Simulation summary

rhombohedral CaPS₃ in R-3, no. 148 by HSE06+D3(BJ) → calculated smallest direct gap 3.917 eV
orthorhombic SrMgSn₂Se₄ in Cmmm, no. 65, +1.5% biaxial strain in the (100) plane by LDA → calculated band gap 0.00 eV
monoclinic CoNi₂Se₄ in C2/m, no. 12, +1% biaxial strain in the (010) plane by TM → density of states within about 0.2 eV of the Fermi level 0.611 states/eV per atom
orthorhombic TiVCr₂N₄ in Pmm2, no. 25 by PBEsol+DMFT → calculated band gap 0.00 eV
trigonal NbV₅C₃ in P31m, no. 157 by r²SCAN+D3(BJ)+SOC → formation energy -0.56 eV per atom
Y3SiN in Pm-3m, on the lattice of Y3GeN by N12 → density of states within about 0.2 eV of the Fermi level 0.553 states/eV per atom
β-diindium triselenide in R-3m, no. 166 by vdW-DF → volume 28.8 Å³ per atom [experimental value: volume 27.85 Å³/atom (diffraction)]
SiSe in Cmc21 by LDA → formation energy -0.25 eV per atom
tetragonal RuCuAl₃ in I4mm, no. 107 by MS2 → density of states within about 0.2 eV of the Fermi level 0.208 states/eV per atom
orthorhombic BaBi₂O₄ in Cmcm, no. 63 by TASK → calculated band gap 2.01 eV
triclinic C₆H₁₀Cl₄N₄Pd in P-1, no. 2, on the lattice of C6H10Cl4N4Ni by HISS → calculated smallest direct gap 4.451 eV
rhombohedral MgY₂Te₄ in R-3m, no. 166, on the lattice of MgBi2Te4 by PET-MAD-S 1.6+D3(BJ) (machine-learned potential) → elastic constant C44 10.86 GPa, Poisson's ratio (Hill average) 0.248
tetragonal Ni₉ZnSb₂ in P4/mmm, no. 123 by vdW-DF2 → formation energy 0.05 eV per atom
La2Cu2AlInGa4 in Pmm2 by MACE-MPA-0 (machine-learned potential) → lowest optical phonon at the zone centre (negative if imaginary) 62.61 cm⁻¹
orthorhombic IrCu₆ in Fmmm, no. 69 by r2SCAN → formation energy 0.10 eV per atom
Ta3VCo2 in Fmm2, +1.5% uniaxial strain along [001] by r²SCAN+SOC → density of states within about 0.2 eV of the Fermi level 0.892 states/eV per atom
tetragonal HfTiAu₂Cu₂In₂ in I-4, no. 82 by MACE-MPA-0 (machine-learned potential) → volume 18.0 Å³ per atom
monoclinic Ba₂La₂O₅ in P2₁/c, no. 14 by r2SCAN → median energy of the optical transitions 8.545 eV
trigonal Nb₃W₂Mo₄ in P-3m1, no. 164 by LDA (VWN) (remark: doubtful) → density of states within about 0.2 eV of the Fermi level 0.533 states/eV per atom
monoclinic BaCaSr₂Zn₂Bi₄ in Cm, no. 8 by r2SCAN → lattice constant a 17.77 Å, lattice constant b 4.775 Å, lattice constant c 8.047 Å, density 6.431 g/cm³, mean distance to the nearest neighbour 3.044 Å, β of the conventional cell 93.59 °
tetragonal Zr₅Al₃ in I4/mcm, no. 140 by BEEF-vdW (remark: doubtful: the average over energy may be far from the value at the Fermi level itself, and can even change the other way) → density of states within about 0.4 eV of the Fermi level 1.113 states/eV per atom
hexagonal WTaS₄ in P-6m2, no. 187 by rev-vdW-DF2 → lowest optical phonon at the zone centre (negative if imaginary) 23.00 cm⁻¹
tetragonal MnPb₂ in I4/mcm, no. 140 by HSE06 (remark: not the ground state) → net magnetic moment 1.33 μB per atom
tetragonal LuMn₂Ge₂ in I4/mmm, no. 139 by PBEsol → volume 15.6 Å³ per atom
rhombohedral ZnIrF₆ in R-3, no. 148 by TM → largest spin moment on one atom 0.719 μB
rhombohedral Sn₂As₂Se in R-3m, no. 166 by MGGAC → density of states within about 0.2 eV of the Fermi level 0.499 states/eV per atom
rhombohedral RbEuSe₂ in R-3m, no. 166 by PBEsol → lattice constant a 4.295 Å, lattice constant c 23.45 Å, density 5.258 g/cm³, mean distance to the nearest neighbour 3.049 Å
monoclinic HfTiS₄ in C2/m, no. 12 by rev-vdW-DF2 → calculated band gap 0.22 eV
orthorhombic YCoGe₂ in Cmcm, no. 63 by PBEsol+DMFT → calculated band gap 0.00 eV
orthorhombic HfZrMoTiO₈ in P222, no. 16 by HSE06 → volume 10.5 Å³ per atom
Ga6AsP5 in C222, -0.8% uniaxial strain along [010] by PET-OMat-S (machine-learned potential) → energy relative to the unstrained cell 0.389 meV/atom, uniaxial stress, positive in tension -0.703 GPa
rhombohedral Mg₃HgZnS₅ in R3m, no. 160 by HSE06 → calculated smallest direct gap 2.241 eV